Calculated properties

| formula | space group | system | functional | remark | mean atomic volume [Å³/atom] | experimental value |
|---|---|---|---|---|---|---|
| Al1 As2 B1 | P3m1, no. 156 | - | DFT-PBE | - | 19 | - |
| As1 Ge1 P1 Zn1 | I212121, no. 24 | - | PET-OMAD-S (machine-learned potential) | - | 21 | - |
| ordered Mg0.5Zn0.5 | Pm-3m, no. 221 | P = 2.5 GPa | DFT-r2SCAN | - | 17 | - |
| Hf1 S2 | P63mc, no. 186 | - | PBE+D3(BJ) | doubtful | 22 | - |
| Co4 Ge7 Hf4 | I4/mmm, no. 139 | +1% equibiaxial strain in (001) | DFT-PBE | - | 15 | - |
| Ru1 Si2 | P6/mmm, no. 191 | - | DFT-PBE | - | 13 | - |
| Pd1 Si2 Ti1 | Pmn21, no. 31 | - | DFT-PBE | - | 15 | - |
| thiospinel NiCo2S4 | - | under uniaxial strain of -0.8% in the [110] direction | PET-OMat-S (machine-learned potential) | - | 15 | - |
| Cu2 Nb1 Ti1 | P4mm, no. 99 | - | DFT-PBEsol | - | 14 | - |
| In3AlO6 | R32 | R3 order with 38% unlike pairs | DFT-PBE | - | 12 | - |
| Al2 Ge2 Y1 | P-3m1, no. 164 | - | PET-MAD-S 1.6 (machine-learned potential) | - | 21 | volume = 20.52 Å³/atom (diffraction) |
| D022 VNi3 | - | under uniaxial strain of -0.5% in the [001] direction | PET-OMat-S (machine-learned potential) | - | 11 | unstrained VNi3 (I4/mmm): volume = 11.14 Å³/atom (diffraction) |
| Ga2 In2 S1 Se3 | P3m1, no. 156 | P = 1 GPa | PET-MAD-S 1.6+D3(BJ) (machine-learned potential) | - | 25 | - |
| FePtPdNi | Pmmm | +1.2% biaxial strain in the (010) plane | DFT-PBE | - | 14 | - |
| Fe1 Ge4 La1 Rh1 | Pnma, no. 62 | - | DFT-PBE | - | 18 | - |
| As1 Ga3 P2 | I-4m2, no. 119 | - | GFN1-xTB (tight binding) | - | 23 | - |
| Cu1 Ni2 Pt1 | P-6m2, no. 187 | - | PET-OMat-S (machine-learned potential) | - | 13 | - |
| Ba2 S3 | I41md, no. 109 | under uniaxial strain of +1.5% in the [001] direction | vdW-DF-cx | - | 28 | - |
| Ge1 Sc2 Se2 Te2 | I-4m2, no. 119 | - | DFT-PBE | - | 26 | - |
| AgCuBr2 | P3m1 | - | DFT-r2SCAN | - | 26 | - |
| As6 B1 Ga5 | P3m1, no. 156 | +3% equibiaxial strain in (10-10) | GFN1-xTB (tight binding) | - | 23 | - |
| Al2 Cu3 Ni3 | R3m, no. 160 | P = 3 GPa | DFT (LDA) | - | 11 | - |
| Zr2CSn MAX phase | - | -0.75% equibiaxial strain in (0001) | DFT-r2SCAN | - | 18 | - |
| Ca | Im-3m, no. 229 | - | DFT-PBE | - | 42 | Ca (Fm-3m): volume = 43.93 Å³/atom (298 K, diffraction) |